Computed values

formula & symmetry & case & functional & remark & bulk modulus K [GPa] & experiment \\
\hline
potassium arsenide & P6₃/mmc & - & PET-OMAD-S+D3(BJ) (machine-learned potential) & - & 16 & - \\
MoTi₃Nb₂N₆ & P4/mmm & - & PET-OMat-S (machine-learned potential) & - & 277 & - \\
ordered Ge₀.₅Si₀.₅O₂ & Cmmm & - & rigid-ion Morse (force field) & - & 295 & - \\
Ge3C & P-6m2 & - & DFT-LDA & - & 98 & - \\
CoPdGeSi & P2₁ & - & PET-OMat-S (machine-learned potential) & - & 128 & - \\
zinc-blende cadmium telluride & - & - & DFT (PBEsol) & - & 42 & bulk modulus 42.4 GPa (cubic, 298 K) \\
ordered In₀.₅Al₀.₅N & P3m1 & - & SevenNet-0 (machine-learned potential) & - & 160 & - \\
VTiCN & P4/mmm & - & PET-OMAD-S (machine-learned potential) & - & 272 & - \\
PdPtNi₂ & R3̄m & - & PET-OMat-S (machine-learned potential) & - & 197 & - \\
ordered W₀.₅Mo₀.₅Se₁.₇₅Te₀.₂₅ & P3m1 & - & PET-MAD-S 1.6+D3(BJ) (machine-learned potential) & - & 41 & - \\
Ga₅NAs₄ & R3m & - & PET-OMat-S (machine-learned potential) & - & 66 & - \\
dhcp aluminum & P6₃/mmc & started as P63/mmc & MACE-MPA-0 (machine-learned potential) & - & 80 & Al (Fm-3m): bulk modulus 70 GPa \\
Al₄PN₃ & P4̄3m & - & r2SCAN+D3(BJ) & - & 167 & - \\
LiRhAl2 & Fm-3m & - & DFT (r2SCAN) & - & 130 & - \\
PdNi₅GeSi₅ & Pmm2 & - & MACE-MPA-0 (machine-learned potential) & doubtful & 161 & - \\
TiWN & P4/nmm & - & PET-OMAD-S (machine-learned potential) & - & 215 & - \\
Tl & P63/mmc & - & r2SCAN+D3(BJ) & - & 35 & bulk modulus 37.53 GPa (isothermal) \\
ordered PbS₀.₂Se₀.₈ & I4/mmm & - & GFN1-xTB (tight binding) & - & 99 & - \\
NiVAsO₆ & Cc & - & SevenNet-l3i5 (machine-learned potential) & - & 57 & - \\
antifluorite magnesium germanide & Fm3̄m & - & DFT (PBEsol) & - & 53 & bulk modulus 54.6 GPa (Voigt average from measured stiffnesses) \\
zirconium dioxide & P4₂/nmc & - & DFT (PBE) & - & 148 & ZrO2 (P21/c): bulk modulus 159 GPa (powder, 298 K, synchrotron X-ray diffraction under hydrostatic pressure) \\
Ta5C6 & P63/mcm & - & PET-OMat-S (machine-learned potential) & - & 254 & - \\
niobium phosphide & Fm3̄m & - & DFT (PBEsol) & - & 186 & NbP (I41md): bulk modulus 207 GPa (synchrotron XRD in a diamond anvil cell) \\
HfMo₂WN₂ & P4mm & - & PET-OMat-S (machine-learned potential) & - & 276 & - \\
B2 CoFe & Pm-3m & - & SevenNet-l3i5 (machine-learned potential) & - & 68 & bulk modulus 188 GPa (300 K) \\
Ga₂B₃N₄As & Imm2 & - & MACE-MPA-0 (machine-learned potential) & doubtful: it relaxed to a cell whose proportions differ from the given one's by over 8% & 203 & - \\
Cs₄PdNiAs₄ & C2/m & - & PET-OMat-S (machine-learned potential) & - & 15 & - \\
PdMg₃ & Pm3̄m & - & DFT (PBE) & - & 62 & - \\
InGa2AlO6 & R3 & - & MACE-MPA-0 (machine-learned potential) & - & 184 & - \\
rock-salt ScN & Fm-3m & - & PET-OMAD-S (machine-learned potential) & - & 192 & bulk modulus 221 GPa (powder, synchrotron XRD in a diamond anvil cell to 53.9 GPa) \\
ordered InSb₀.₂₅As₀.₇₅ & P4̄3m & - & DFT (PBEsol) & - & 53 & - \\
OsPt₂Ni & P4/mmm & - & PET-OMat-S (machine-learned potential) & - & 261 & - \\